Simulation summary

Formula; Symmetry; System; measured; Functional; Remark; Result
CCaN2; R-3m; -; volume 14.54 Å³/atom (diffraction); PET-MAD-S 1.6 (machine-learned potential); -; cell volume per atom 14.7 Å³ per atom
Mg2CdZnTe4; P-42m; -; -; PBEsol+U; -; low-frequency dielectric constant 9.6
TaInF6; Fm-3m; -; -; DFT (PBEsol); -; bulk modulus B 16 GPa
H4S3SeSr2; Cm; -1% [001] uniaxial strain; -; optB86b-vdW; -; computed band gap 3.19 eV
HfAgGe; P-6m2; -; -; hybrid DFT (HSE06); doubtful; ⟨v_F⟩ 4.380 10⁵ m/s
Cu2MgS3SiTe; Cm; -; -; DFT (r2SCAN); doubtful; hole conductivity effective mass (directional harmonic mean) 0.851 mₑ
rock-salt VC; Fm-3m; -; band gap 0 eV (NaCl type, a metal, no gap); HISS; -; computed band gap 0.00 eV
BSc2; P-3m1; -; -; rVV10; -; "density of states within about 0.2 eV of the Fermi energy 1.444 states/eV per atom; ⟨v_F⟩ 2.084 10⁵ m/s"
NbV2MoB4; Amm2; -; -; DFT (PBEsol); -; heat of formation -0.79 eV per atom
Ti2RuMoC4; P2/m; -; -; PET-MAD-S 1.6 (machine-learned potential); -; cell volume per atom 10.1 Å³ per atom
YNb2Ru3; P4/mmm; -; -; SOGGA; -; density of states within about 0.4 eV of the Fermi energy 0.857 states/eV per atom
hexagonal La2O3; P-3m1; -1.5% [1-100] uniaxial strain; unstrained La2O3 (P-3m1): highest zone-centre phonon 408 cm⁻¹ (single crystal, Raman spectroscopy); DFT (PBEsol); without LO-TO splitting; highest phonon wavenumber at q = 0 (without LO–TO splitting) 439 cm⁻¹